First-principles data

LuNi (Pnma) by HSE06+D3 → lattice constant a 6.551 Å, lattice parameter b 4.208 Å, cell length c 5.141 Å
cadmium oxide (Fm-3m, cubic) by LDA (remark: without LO-TO splitting) → highest-frequency Γ mode without LO–TO splitting 269 cm-1; vs observed: highest zone-centre phonon 262 cm⁻¹ (rocksalt, infrared measurements)
alunite (KAl3(SO4)2(OH)6) by PBE0 → theoretical bandgap 8.47 eV
TlAgSe2 (P-31m, trigonal) by r2SCAN0 (remark: it relaxed far from the starting structure) → lattice constant a 12.017 Å, cell length c 6.367 Å; vs observed: a = 9.7, c = 8.25 Å (diffraction)